First-principles data

Q: What does r²SCAN give for Ga₂GeTe (space group I4̄2d, tetragonal)?
A: The r2SCAN phonon thermal conductivity in the a direction at 300 K from Boltzmann transport theory is 10.10 W/m-K, the lattice thermal conductivity along the b axis at 300 K (BTE, r2SCAN) is 10.10 W/m-K, the κ_L along c at 300 K (r2SCAN-BTE) is 9.20 W/m-K, the Λ at κ_cum/κ_L = 0.5 (r2SCAN phonon BTE, 300 K) is 90.7 nm, the isotope-pure κ_ph at T = 300 K, averaged over directions (BTE, r2SCAN) is 10.09 W/m-K and the four-phonon (4ph) share of scattering among the phonons responsible for heat transport at 300 K from the Peierls–Boltzmann equation in r2SCAN is 10.0 %.

Q: What does r²SCAN give for Ca3Sb2 (space group Ia-3)?
A: The r2SCAN phonon thermal conductivity in the a direction at 300 K from Boltzmann transport theory is 2.34 W/m-K, the lattice thermal conductivity along the b axis at 300 K (BTE, r2SCAN) is 2.34 W/m-K, the κ_L along c at 300 K (r2SCAN-BTE) is 2.34 W/m-K, the Λ at κ_cum/κ_L = 0.5 (r2SCAN phonon BTE, 300 K) is 72.4 nm, the isotope-pure κ_ph at T = 300 K, averaged over directions (BTE, r2SCAN) is 2.36 W/m-K and the four-phonon (4ph) share of scattering among the phonons responsible for heat transport at 300 K from the Peierls–Boltzmann equation in r2SCAN is 4.0 %.

When InSe (γ, R3m) is measured, the thermal conductivity is 8.5 W/(m K) (in the basal plane) and the thermal conductivity is 1.74 W/(m K) (along c).
Task: estimate the r2SCAN+rVV10 result for β-InSe.
Answer: r2SCAN phonon thermal conductivity in the a direction at 300 K from Boltzmann transport theory 11.90 W/m-K, lattice thermal conductivity along the b axis at 300 K (BTE, r2SCAN) 11.90 W/m-K, κ_L along c at 300 K (r2SCAN-BTE) 1.66 W/m-K, Λ at κ_cum/κ_L = 0.5 (r2SCAN phonon BTE, 300 K) 100.9 nm, isotope-pure κ_ph at T = 300 K, averaged over directions (BTE, r2SCAN) 8.66 W/m-K and four-phonon (4ph) share of scattering among the phonons responsible for heat transport at 300 K from the Peierls–Boltzmann equation in r2SCAN 17.0 %

In experiments on BaSi2 (Pnma), the thermal conductivity is 1.38 W/(m K) (polycrystal, 295 K) and the thermal conductivity is 1.55 W/(m K) (293 K).
Q: What does r²SCAN give for orthorhombic BaSi2 (space group Pnma)?
A: The r2SCAN phonon thermal conductivity in the a direction at 300 K from Boltzmann transport theory is 1.31 W/m-K, the lattice thermal conductivity along the b axis at 300 K (BTE, r2SCAN) is 1.59 W/m-K, the κ_L along c at 300 K (r2SCAN-BTE) is 1.43 W/m-K, the Λ at κ_cum/κ_L = 0.5 (r2SCAN phonon BTE, 300 K) is 33.9 nm, the isotope-pure κ_ph at T = 300 K, averaged over directions (BTE, r2SCAN) is 1.45 W/m-K and the four-phonon (4ph) share of scattering among the phonons responsible for heat transport at 300 K from the Peierls–Boltzmann equation in r2SCAN is 5.0 %.

Task: estimate the r²SCAN result for B₄Mg (space group Pnma, orthorhombic).
Answer: r2SCAN phonon thermal conductivity in the a direction at 300 K from Boltzmann transport theory 12.25 W/m-K, lattice thermal conductivity along the b axis at 300 K (BTE, r2SCAN) 17.18 W/m-K, κ_L along c at 300 K (r2SCAN-BTE) 12.82 W/m-K, Λ at κ_cum/κ_L = 0.5 (r2SCAN phonon BTE, 300 K) 28.7 nm, isotope-pure κ_ph at T = 300 K, averaged over directions (BTE, r2SCAN) 15.26 W/m-K and four-phonon (4ph) share of scattering among the phonons responsible for heat transport at 300 K from the Peierls–Boltzmann equation in r2SCAN 9.0 %

Task: estimate the r²SCAN result for Zn2SnSiP4 (space group I-4).
Answer: r2SCAN phonon thermal conductivity in the a direction at 300 K from Boltzmann transport theory 28.95 W/m-K, lattice thermal conductivity along the b axis at 300 K (BTE, r2SCAN) 28.95 W/m-K, κ_L along c at 300 K (r2SCAN-BTE) 25.76 W/m-K, Λ at κ_cum/κ_L = 0.5 (r2SCAN phonon BTE, 300 K) 500.0 nm, isotope-pure κ_ph at T = 300 K, averaged over directions (BTE, r2SCAN) 29.40 W/m-K and four-phonon (4ph) share of scattering among the phonons responsible for heat transport at 300 K from the Peierls–Boltzmann equation in r2SCAN 7.3 %

Task: estimate the r²SCAN result for farringtonite Mg3(PO4)2 (space group P21/c).
Answer: r2SCAN phonon thermal conductivity in the a direction at 300 K from Boltzmann transport theory 9.55 W/m-K, lattice thermal conductivity along the b axis at 300 K (BTE, r2SCAN) 5.68 W/m-K, κ_L along c at 300 K (r2SCAN-BTE) 8.86 W/m-K, Λ at κ_cum/κ_L = 0.5 (r2SCAN phonon BTE, 300 K) 26.7 nm, isotope-pure κ_ph at T = 300 K, averaged over directions (BTE, r2SCAN) 7.64 W/m-K and four-phonon (4ph) share of scattering among the phonons responsible for heat transport at 300 K from the Peierls–Boltzmann equation in r2SCAN 8.1 %

Task: estimate the r²SCAN result for O₂₀Sn₉Ti (space group C2/m, monoclinic).
Answer: r2SCAN phonon thermal conductivity in the a direction at 300 K from Boltzmann transport theory 26.13 W/m-K, lattice thermal conductivity along the b axis at 300 K (BTE, r2SCAN) 23.40 W/m-K, κ_L along c at 300 K (r2SCAN-BTE) 21.70 W/m-K, Λ at κ_cum/κ_L = 0.5 (r2SCAN phonon BTE, 300 K) 73.7 nm, isotope-pure κ_ph at T = 300 K, averaged over directions (BTE, r2SCAN) 24.54 W/m-K and four-phonon (4ph) share of scattering among the phonons responsible for heat transport at 300 K from the Peierls–Boltzmann equation in r2SCAN 4.0 %